## Lu2HfC2 (Immm)
PET-MAD-S 1.6 (machine-learned potential) results
mean atomic volume: 16.6 Å3/atom

## Al2B3P4Sb (R3m)
PBEsol0+SOC results
mean atomic volume: 16.1 Å3/atom

## Cd4ZnTe5 (R3m)
rVV10 results
calculated minimum direct energy gap: 0.419 eV
expt.: Cd0.8Zn0.2Te (alloy, F-43m): optical gap = 1.57 eV (300 K, transmission cut-on energy, optical transmission)

## CaAg2GeS4 (I222)
MS0 results
directional harmonic mean hole mass ⟨1/mh*⟩⁻¹: 0.430 m₀

## GaSeCl (P21/m), on the lattice of GaSCl
r²SCAN+D3(BJ) results
average nearest-neighbor distance: 2.222 Å
mean bond length between the Se site and its 3 nearest neighbours: 2.434 Å

## Ag2LaSi2 (P4/mmm)
LDA results
mean atomic volume: 18.7 Å3/atom
expt.: Ag2LaSi2 (I4/mmm): volume = 19.63 Å³/atom (diffraction)

## rocksalt indium phosphide, +0.5% isotropic strain within the (110) plane
PBEsol results
calculated electronic band gap: 0.00 eV
expt.: unstrained InP (zincblende, F-43m): band gap = 1.34 eV (298 K, direct)

## Al2GeS (I-42d), -0.5% biaxial strain in the (110) plane
SevenNet-l3i5 (machine-learned potential) results
ΔE vs. the undeformed cell: 0.329 meV/atom
mean in-plane stress σ∥ (positive = tensile): -0.464 GPa

## AlPt2Zn2Ga2 (R-3m)
PBEsol results
mean atomic volume: 15.3 Å3/atom

## TiNbIn2 (P4/mmm)
LDA results
near-Fermi-level density of states (DOS, window half-width ≈ 0.2 eV): 0.579 states/eV per atom
Fermi velocity averaged over the Fermi surface: 4.246 10⁵ m/s

## BaInSnH (P3m1)
r2SCAN results
calculated electronic band gap: 0.62 eV

## Sr2Al2Si2PN5 (P1)
r2SCAN results
εs: 13.5

## ScAgPdIn (F-43m)
MACE-MPA-0 (machine-learned potential) results
mean atomic volume: 18.9 Å3/atom

## RbHgBiF6 (P312)
r2SCAN results
cell parameter a: 6.253 Å
volumetric mass density: 5.333 g/cm³
average nearest-neighbor distance: 2.338 Å

## CsRbBi2F8 (C2)
PBEsol results
calculated electronic band gap: 4.62 eV

## Ge3O4 (P21/c), uniaxial ε_[001] = +1.5%, ε⊥ = 0
r²SCAN+rVV10 results
ΔE vs. the undeformed cell: 1.739 meV/atom
σ (uniaxial, tension positive): 2.885 GPa

## WCo3Al2 (P4/mmm), -0.75% isotropic strain within the (001) plane
HSE06 results
near-Fermi-level density of states (DOS, window half-width ≈ 0.2 eV): 0.153 states/eV per atom
ΔE vs. the undeformed cell: 2.119 meV/atom
mean in-plane stress σ∥ (positive = tensile): -3.996 GPa

## Zr3Sb2 (R-3m)
r2SCAN results
volumetric mass density: 6.832 g/cm³
average nearest-neighbor distance: 2.975 Å
cell parameter a: 6.264 Å
length of lattice vector c: 22.19 Å
mean bond length between the Zr site and its 11 nearest neighbours: 3.125 Å

## BaCuNiGa (R3m)
GAM results
near-Fermi-level density of states (DOS, window half-width ≈ 0.2 eV): 0.765 states/eV per atom
Fermi velocity averaged over the Fermi surface: 3.988 10⁵ m/s

## Pb3S2Te (P-3m1)
WC results
calculated electronic band gap: 0.53 eV

## SnPtS2SeTe (Cm)
HSE06+D3(BJ) results
mean atomic volume: 21.7 Å3/atom

## Nb2PbC (P63/mmc)
PBEsol results
frequency of the lowest Γ-point optical mode (negative values denote imaginary frequencies): 51.18 cm^-1

## RhZn2Ga (P4/mmm)
PBEsol results
remark: without LO-TO splitting
top zone-centre optical mode: 220 cm^-1

## Ba4Se3Te (I4/mmm), +1% uniaxial strain along [110]
r2SCAN results
cell parameter a: 6.785 Å
length of lattice vector c: 13.48 Å
volumetric mass density: 4.891 g/cm³
average nearest-neighbor distance: 3.331 Å
shortest center-to-vertex distance in the Ba coordination polyhedron: 3.258 Å
maximum distance from Ba to its first-shell neighbors: 3.483 Å

## Ba4AsTe2I (I4/mmm)
r2SCAN results
remark: without LO-TO splitting
top zone-centre optical mode: 150 cm^-1

## PtAu3 (Pmmm)
r²SCAN-L results
mean atomic volume: 17.4 Å3/atom

## Cd5S2Se3 (R3m), +0.5% isotropic strain within the (0001) plane
HSE06 results
cell parameter a: 4.290 Å
length of lattice vector c: 52.15 Å
volumetric mass density: 5.172 g/cm³
average nearest-neighbor distance: 2.602 Å
shortest center-to-vertex distance in the Cd coordination polyhedron: 2.550 Å
maximum distance from Cd to its first-shell neighbors: 2.663 Å

## Cu3In (P63/mmc)
PET-OMat-S (machine-learned potential) results
mean atomic volume: 14.2 Å3/atom

## Rb2CaThSe4 (P2/m)
TASK results
calculated electronic band gap: 3.34 eV

## Zr2CO (R-3m), external pressure of 4 GPa
PBEsol results
ρph(300 K) in the ab plane: 11.22 μΩ-cm
ρc (phonon-limited, 300 K): 29.03 μΩ-cm
λ: 0.448
electron mean free path λ (300 K): 8.203 nm

## CsIn2NbTe4 (I-42m)
GW (G0W0 from r²SCAN) results
calculated electronic band gap: 2.06 eV

## Sn2SSe3 (P-3m1)
rVV10 results
mean atomic volume: 26.2 Å3/atom